Computed values

* PbBi₂S₄ in No. 62: HSEsol magnetic moment per atom 0.00 Bohr magnetons per atom
* NiPtO₃ in No. 12: Boltzmann equation in r2SCAN+U relative contribution of phonon coherences to the lattice thermal conductivity at 300 K (BTE, r2SCAN+U) 1.94 %, mean relative phonon linewidth at 300 K (BTE, r2SCAN+U) 1.41 %
* BeS in No. 194: an optimally tuned hybrid (PBE-based) computed difference between the minimum direct gap and the fundamental gap with the optimally tuned hybrid functional 2.18 eV, optimally tuned α_SR 26.3 %, spatial spread of the Wannier orbital on which the hybrid functional is tuned 2.35 Å²
* AgBiTe₃ in No. 166: r2SCAN+D4 K_0 52 GPa
* SrCu₉Au₄ in No. 140: r2SCAN ρ 11.14 g cm⁻³, ΔE vs. competing phases 36 meV atom⁻¹, E_coh 3.77 eV/atom, electronic density of states at the Fermi level N(E_F) 0.29 per eV per atom
* Co₄Nb₂O₉ in No. 165: r2SCAN+U cell volume per atom 10.9 A^3/atom [lab value: volume 10.96 Å³/atom (diffraction)]
* Sc₂TiO₅ in No. 36: DD-r2SCANH lowest direct band-to-band transition energy minus band gap in DD-r2SCANH 0.04 eV
* Y₂BiSe₄ in No. 74: r2SCAN ρ 5.72 g cm⁻³, ΔE vs. competing phases 145 meV atom⁻¹, E_coh 4.48 eV/atom, electronic density of states at the Fermi level N(E_F) 0.40 per eV per atom
* Cu₂ZnGe₅P₈ in No. 81, temperature: 300: r2SCAN+rVV10 lattice thermal conductivity along the c axis at 300 K (BTE, r2SCAN) 38.15 W/(m·K), isotope effect P = κ_pure/κ_nat − 1 on the lattice thermal conductivity at 300 K in vdW-corrected r2SCAN 10.2 %
* Ag2ScIrO4 in P-31m: HSE06 formation energy per atom -1.41 eV/atom
* In₃BrCl₃ in No. 161, (0001)-oriented surface: r2SCAN+rVV10 (remark: perhaps lowered by a distortion) surface energy γ 0.18 J/m^2
* Na8Cu4Ti3SnO16 in P-1: r2SCAN+U cell volume per atom 10.8 A^3/atom
* Sc3Mg7N2 in P-3m1: r2SCAN electron-phonon resistivity at 300 K 14.8 uOhm cm
* MoRuGe in No. 216, (210)-oriented surface: r2SCAN+rVV10 surface energy γ 2.58 J/m^2
* Na₂Ni₅CoO₁₂ in No. 10, temperature: 300: r2SCAN+U relative weight of four-phonon processes in the scattering of heat-conducting phonons at 300 K (r2SCAN+U Boltzmann transport) 8.8 %, MFP above which phonons contribute half of κ_L at 300 K from the Boltzmann transport equation with r²SCAN+U 19.8 nm
* KBaBiNbO6 in F-43m: r2SCAN K_0 140 GPa
* MgGa2WO4Se2 in P3m1: r2SCAN+rVV10 ρ 6.72 g cm⁻³, ΔE vs. competing phases 127 meV atom⁻¹, E_coh 5.08 eV/atom
* CsInO₂ in No. 62: r2SCAN shear modulus 11 GPa, Young's modulus 31 GPa
* LaIr2CdBi2 in P-4m2: r2SCAN+rVV10 formation energy per atom -0.26 eV/atom
* Li2LaScCd2Sb2As2 in P-3m1, temperature: 300, bands: hse06, doping: 20: Boltzmann transport with scattering in proportion to the density of states (r2SCAN's bands fitted to HSE06's, with spin-orbit coupling) Seebeck coefficient at 300 K and an electron concentration of 10²⁰ cm⁻³ with a scattering rate proportional to the density of states -144 μV K⁻¹, S (p = 10²⁰ cm⁻³, T = 300 K, τ⁻¹ ∝ DOS) -17 μV K⁻¹
* ScVB₃ in No. 63: r2SCAN shear modulus 112 GPa, Young's modulus 280 GPa
* V3S in I-42m: linear response in r2SCAN electron-phonon coupling parameter λ_el-ph 0.62
* (SF₃)(BF₄) in No. 195: HSE06+D3 magnetic moment per atom 0.00 Bohr magnetons per atom
* Rb₃AgAu₃ in No. 63: r2SCAN+rVV10 lowest optical phonon frequency at Γ 22 cm⁻¹, highest Γ-point phonon frequency without LO–TO splitting 152 cm⁻¹
* Rb₃Ba₄AgHf₂Zr₂Nb₄O₂₄ in No. 35: Boltzmann equation in r2SCAN ratio of κ_L in the most conductive direction to that in the least conductive at 300 K (Boltzmann transport, r²SCAN) 1.11, smallest principal value of the lattice thermal conductivity tensor at 300 K from the Boltzmann transport equation with r²SCAN 2.70 W/(m·K), mean phonon Γ/ω (r2SCAN, 300 K) 3.6 %, κ_l,avg at T = 300 K (r²SCAN) 2.88 W/(m·K)
* Dy2LuPbB in P4/mmm: r2SCAN formation energy per atom -0.54 eV/atom
* TiGe₂O₆ in No. 58: HSE06 computed minimum direct energy gap 3.05 eV, computed SOC-corrected band gap 3.05 eV
* ScRh(BO₃)₂ in No. 148: first-order quasi-harmonic phonons in HSE06 (with r2SCAN's k-mesh correction) largest principal thermal expansion coefficient α_max (HSE06, 300 K) 9.8 ×10⁻⁶ K⁻¹
* Sn2AsTe in R-3m, (10-14) surface: r2SCAN+rVV10 surface energy γ 0.43 J/m^2
* La₆Ni₆P₁₆S in No. 8: r2SCAN K_0 105 GPa
* K2MgH2F2 in I4/mmm: r2SCAN cell volume per atom 14.5 A^3/atom
* BaLaY₃Si₃O₁₃ in No. 2: r2SCAN magnetic moment per atom 0.00 Bohr magnetons per atom